At the LDA level, Zn$_7$S$_6$Se (space group Imm2, No. 44) ((001) plane strained biaxially by -0.5%) shows a calculated direct band gap of 2.029 eV. According to PBEsol, DyFeCo$_4$ (space group P$\bar{6}$m2, No. 187) ((0001) plane strained biaxially by -0.5%) has a volume of 13.1 Å3/atom. At the PET-OMat-S (machine-learned potential) level, K5NBr2 (space group P4/mmm) (at 0.5 GPa) shows a volume of 33.4 Å3/atom. At the HSE06@PBE level, CaMgH$_4$ (space group P2$_1$/m, No. 11) shows a calculated band gap E$_g$ of 3.40 eV. According to PBE, HfNbGe$_4$ (space group F222, No. 22) ((001) plane strained biaxially by -3%) has a volume of 16.4 Å3/atom. At the rSCAN level, CaTi$_4$S$_8$ (space group R$\bar{3}$m, No. 166) (uniaxial strain ∥ [11$\bar{2}$0]: +2%) shows a density of states within about 0.4 eV of the Fermi energy of 0.468 states/eV per atom. According to revPBE+D3, ordered ZnS$_{0.5}$Se$_{0.5}$ (space group P$\bar{4}$m2, No. 115) (+2.4% (110) biaxial strain, out-of-plane dimension fixed) has an E$_{strain}$ of 12.43 meV atom⁻¹ and an average in-plane normal stress (+ tensile, − compressive) of 3.691 GPa. At the PBE level, hexagonal GaN (remark: without LO-TO splitting) shows a highest phonon wavenumber at q = 0 (without LO–TO splitting) of 657 cm-1. Measurements on it find a highest zone-centre phonon of 692 cm⁻¹ (300 K, inelastic x-ray scattering). At the SevenNet-0 (machine-learned potential) level, InScSi$_2$O$_7$ (space group C2, No. 5) (remark: without LO-TO splitting) shows a highest phonon wavenumber at q = 0 (without LO–TO splitting) of 1106 cm-1. According to MS2, SnSi3O8 (space group C2) has a conduction-band effective mass of 0.73 mₑ. At the PBEsol level, Pt2GeSi (space group Pmn21) (+2% biaxial strain in the (010) plane) shows a lattice constant a of 3.699 Å, a unit-cell parameter b of 5.582 Å, a cell parameter along the c axis of 6.121 Å, a density of 12.90 g/cc, an average nearest-neighbor distance of 2.450 Å and a minimum first-shell distance around Pt of 2.415 Å. At the PET-OMAD-S (machine-learned potential) level, ordered AlP$_{0.2}$Sb$_{0.8}$ (space group R3m, No. 160) shows a formation energy per atom of -0.16 eV atom⁻¹. According to r2SCAN, VAlO$_3$ (space group R3c, No. 161) (nonmagnetic calculation) has a density of states within about 0.2 eV of the Fermi energy of 0.969 states/eV per atom. At the LDA level, Cs$_2$AgYF$_6$ (space group Fm$\bar{3}$m, No. 225) shows a total (electronic + ionic) dielectric constant of 12.3. At the PET-OMAD-S (machine-learned potential) level, Ga$_5$AlN$_6$ (space group Cm, No. 8) shows a bulk modulus B of 185 GPa. At the MACE-MPA-0 (machine-learned potential) level, LaScCO (space group R3m) shows a minimum optical phonon frequency ω$_{min}$ at the Γ point (imaginary modes negative) of 127.8 cm-1. At the r2SCAN level, Mn$_2$MoO$_6$ (space group P4$_2$/mnm, No. 136) shows a largest on-site spin moment of 3.720 Bohr magnetons. According to GFN1-xTB (tight binding), ordered AlP$_{0.75}$As$_{0.25}$ (space group P$\bar{4}$m2, No. 115) ((001) plane strained biaxially by +2.25%) has a volume of 21.9 Å3/atom. At the PBE+D3 level, ceria (CeO$_2$) ((111) plane strained biaxially by +1%) shows a calculated direct band gap of 2.104 eV. Measurements on unstrained CeO2 (fluorite, Fm-3m) find a smallest direct gap of 3.37 eV (powder, diffuse reflectance). At the PBEsol level, ZrGe$_3$O$_8$ (space group Pm, No. 6) shows a volume of 13.5 Å3/atom. At the PBEsol level, Mn$_2$FeTe$_3$ (space group R32, No. 155) (remark: doubtful: it includes the strain energy of another functional's geometry) shows a formation energy per atom of 0.05 eV atom⁻¹. At the HSE06@PBE level, Cs4SnGeBr12 (space group R-3m) shows a calculated direct band gap of 2.024 eV. According to WC, ordered Sn$_{0.25}$Ge$_{0.75}$O$_2$ (space group Cmmm, No. 65) (uniaxial strain ∥ [001]: -4.5%) has a calculated band gap E$_g$ of 1.23 eV. At the PBE level, SbGaNAs (space group Pm) shows a density of 5.764 g/cc, an average nearest-neighbor distance of 2.188 Å, a lattice constant a of 6.782 Å, a unit-cell parameter b of 3.350 Å, a cell parameter along the c axis of 14.34 Å and an interaxial angle β in the conventional cell of 97.41 degrees. According to PBE, KCu$_2$NbSe$_4$ (space group Ama2, No. 40) ((001) plane strained biaxially by -1.6%) has a volume of 26.4 Å3/atom. In the lab, unstrained KCu2NbSe4 (Ama2) shows a volume of 25.42 Å³/atom (diffraction). At the PBEsol level, ordered Sn$_{0.125}$Ge$_{0.625}$Si$_{0.25}$ (space group Cm, No. 8) (remark: doubtful: it includes the strain energy of another functional's geometry) shows a formation energy per atom of 0.04 eV atom⁻¹. At the PBE level, HfV$_3$Si$_4$ (space group Pmm2, No. 25) ((100) plane strained biaxially by -2%) shows a distance from V to its farthest first-shell neighbor of 3.259 Å and a (100) out-of-plane strain of 3.088 %. According to SCAN, In2AlP2Sb (space group Imm2) has a calculated band gap E$_g$ of 0.58 eV. At the PBEsol level, Cs$_2$SnI$_6$ (space group Fm$\bar{3}$m, No. 225) shows a bulk modulus B of 11 GPa. According to LDA, Sb4Se3Te3 (space group Pm) (-2% uniaxial strain along [100]) has a volume of 29.4 Å3/atom. At the PBE level, hexagonal close-packed Rh (uniaxial strain ∥ [11$\bar{2}$0]: +0.8%) (remark: without LO-TO splitting) shows a highest phonon wavenumber at q = 0 (without LO–TO splitting) of 238 cm-1. According to PBEsol, MoRuN$_2$ (space group P6$_3$/mmc, No. 194) has a formation energy per atom of -0.09 eV atom⁻¹.